{"compound": "NdAlGe", "space_group": "#109", "method": "RPBE", "longitudinal speed of sound [km/s]": 4.81, "transverse speed of sound [km/s]": 2.86, "Debye temperature [K]": 330}
{"compound": "ScCu2", "space_group": "#139", "method": "PBE", "volume [Å³ per atom]": 15}
{"compound": "Li2TiGeO5", "space_group": "#129", "method": "r2SCAN", "formation energy [eV per atom]": -2.5}
{"compound": "orthorhombic perovskite silver niobate", "space_group": "#57", "system": "r2SCAN-optimized structure", "method": "G₀W₀@r2SCAN, plus r2SCAN's shift by spin-orbit coupling", "calculated least direct gap [eV]": 3.31, "experimental value": "band gap = 2.8 eV (polycrystal, UV-vis absorption)"}
{"compound": "nickel niobate (NiNb2O6)", "space_group": "#60", "method": "r2SCAN+D4", "lattice constant a [Å]": 14.056, "lattice constant b [Å]": 5.687, "lattice constant c [Å]": 5.018, "experimental value": "a = 14.032, b = 5.687, c = 5.033 Å (diffraction, on the paper's own axes)"}
{"compound": "alpha-strontium metasilicate", "space_group": "#15", "method": "BEEF-vdW", "calculated band gap [eV]": 4.8}
{"compound": "B2 YMg", "method": "LDA", "isotropic shear modulus [GPa]": 22.8, "isotropic Young's modulus [GPa]": 58.8, "isotropic Poisson's ratio": 0.287, "elastic constant C11 [GPa]": 58.0, "elastic constant C12 [GPa]": 40.1, "elastic constant C13 [GPa]": 40.1, "experimental value": "shear modulus = 26.8 GPa (Voigt average from measured stiffnesses), C11 = 53.3 GPa, C12 = 36.4 GPa"}
{"compound": "Ba3V4O13", "space_group": "#15", "method": "revPBE+D3", "lattice constant a [Å]": 15.947, "lattice constant b [Å]": 8.907, "lattice constant c [Å]": 10.281, "cell angle β [degrees]": 111.00, "experimental value": "a = 16.107, b = 8.949, c = 10.171 Å (powder XRD, on the paper's own axes)"}
{"compound": "LaVO4", "space_group": "P21/c", "method": "PBE", "formation energy [eV per atom]": -3.0}
{"compound": "B3 beryllium sulfide", "method": "PET-MAD (a learned potential that was trained on r2SCAN), at its own relaxed structure and not DFT's", "volume [Å³ per atom]": 14}
{"compound": "L12 scandium trialuminide", "method": "LDA", "volume [Å³ per atom]": 16}
{"compound": "barite-type potassium perchlorate", "method": "LDA", "lattice constant a [Å]": 8.503, "lattice constant b [Å]": 5.450, "lattice constant c [Å]": 6.999, "experimental value": "a = 8.768, b = 5.624, c = 7.204 Å (120 K, diffraction, on the paper's own axes)"}
{"compound": "Th3Si2", "space_group": "#127", "method": "r2SCANh", "volume [Å³ per atom]": 26, "experimental value": "volume = 25.50 Å³/atom (diffraction)"}
{"compound": "palladium silicide (Pd2Si)", "space_group": "#189", "method": "AM05", "lattice constant a [Å]": 6.433, "lattice constant c [Å]": 3.467, "experimental value": "a = 6.49, c = 3.45 Å (C22 type)"}
{"compound": "Ti2AlC MAX phase", "space_group": "P63/mmc", "method": "BEEF-vdW", "bulk modulus [GPa]": 140, "experimental value": "bulk modulus = 144 GPa (polycrystal, ultrasonic speeds of sound)"}
{"compound": "Mg10Si3O14(OH)4", "space_group": "#34", "method": "r2SCAN", "bulk modulus [GPa]": 152, "experimental value": "Mg10Si3O14(OH)4 (superhydrous phase B, Pnnm): bulk modulus = 142.6 GPa (300 K, pressure derivative 5.8, quartz pressure standard, diamond anvil cell compression)"}
{"compound": "YNiSi3", "space_group": "#65", "method": "HSE06+D3", "formation energy [eV per atom]": -0.8}
{"compound": "hexagonal La2O3", "space_group": "P-3m1", "method": "HSE06+D3", "bulk modulus [GPa]": 131, "experimental value": "bulk modulus = 113 GPa (A-type hexagonal)"}
{"compound": "3R-silver indium oxide", "method": "HSE06", "calculated band gap [eV]": 1.6, "experimental value": "band gap = 1.9 eV (α, delafossite)"}
{"compound": "Nowotny–Juza lithium zinc nitride", "system": "r2SCAN-optimized structure", "method": "CAM-B3LYP", "calculated least direct gap [eV]": 4.85, "experimental value": "band gap = 1.98 eV (photoacoustic spectroscopy)"}
{"compound": "AgBiP2Se6", "space_group": "#148", "method": "r2SCANh", "calculated least direct gap [eV]": 2.34, "experimental value": "smallest direct gap = 1.67 eV (20 K, micro-thermoreflectance)"}
{"compound": "K2Au2SnS4", "space_group": "#2", "system": "r2SCAN+rVV10 optimized structure", "method": "G0W0 and the Bethe-Salpeter equation, for the lowest exciton, which may be dark or indirect", "remark": "estimated for the indirect exciton, with the direct one at 3.09 eV", "calculated optical gap [eV]": 2.84, "experimental value": "band gap = 2.78 eV"}
{"compound": "HfAg", "space_group": "#129", "method": "PET-OMATPES (a learned potential that was trained on r2SCAN), at its own relaxed structure and not DFT's", "formation energy [eV per atom]": -0.1}
{"compound": "CrB-type ScSi", "space_group": "Cmcm", "method": "PET-OMATPES (a learned potential that was trained on r2SCAN), at its own relaxed structure and not DFT's", "formation energy [eV per atom]": -0.9}
{"compound": "Zn3As2", "space_group": "P42/nmc", "system": "on the r2SCAN structure", "method": "PBE0", "calculated band gap [eV]": 1.2, "experimental value": "Zn3As2 (phase not stated): band gap = 0.9 eV"}
{"compound": "rock-salt lithium hydride", "method": "HSE06", "electronic permittivity": 3.98, "experimental value": "electronic permittivity = 3.6 (NaCl type, infrared reflectivity oscillator fit)"}
{"compound": "Lu5Si3", "space_group": "#193", "method": "AM05", "volume [Å³ per atom]": 22, "experimental value": "volume = 22.35 Å³/atom (diffraction)"}
{"compound": "ZrGeTe4", "space_group": "#36", "method": "r2SCAN", "lattice constant a [Å]": 4.028, "lattice constant b [Å]": 16.781, "experimental value": "a = 3.986, b = 15.95, c = 11.021 Å (orthorhombic layered, single crystal XRD, on the paper's own axes)"}
{"compound": "titanium(III) oxychloride (TiOCl)", "space_group": "#59", "method": "rVV10", "lattice constant a [Å]": 3.275, "lattice constant b [Å]": 4.019, "lattice constant c [Å]": 7.465, "experimental value": "a = 3.38 Å (single crystal, X-ray diffraction, on the paper's own axes)"}
{"compound": "sillenite bismuth silicon oxide", "method": "HSE06+D3", "lattice constant a [Å]": 9.992, "experimental value": "a = 10.1 Å (cubic, single crystal)"}
{"compound": "zinc-blende aluminum arsenide", "space_group": "#216", "method": "r2SCAN", "volume [Å³ per atom]": 23, "experimental value": "volume = 22.67 Å³/atom (diffraction)"}
{"compound": "Tl2SnS3", "space_group": "#12", "system": "r2SCAN+rVV10 optimized structure", "method": "HSE06", "calculated band gap [eV]": 1.4, "experimental value": "band gap = 1.44 eV (monoclinic)"}